Q: What does SCC-DFTB+LJ (tight binding) give for C18H12N2O2 (P-1)?
A: The calculated smallest direct gap is 1.580 eV.
In experiments on C18H12N2O2 (P-1), the optical gap is 2.1 eV (film, UV-Vis absorption onset).

Q: What does DFT-r2SCAN give for In5As2Sb3 (R3m) (lattice parameters set to Ga5As2Sb3 values) (remark: doubtful: the gap is so narrow that the bands may be crossed or inverted)?
A: The calculated smallest direct gap is 0.078 eV.
When unstrained InAs0.4Sb0.6 (alloy, F-43m) is measured, the optical gap is 0.1 eV (298 K, approximate composition of gap minimum; may be raised by Moss-Burstein shift, optical absorption).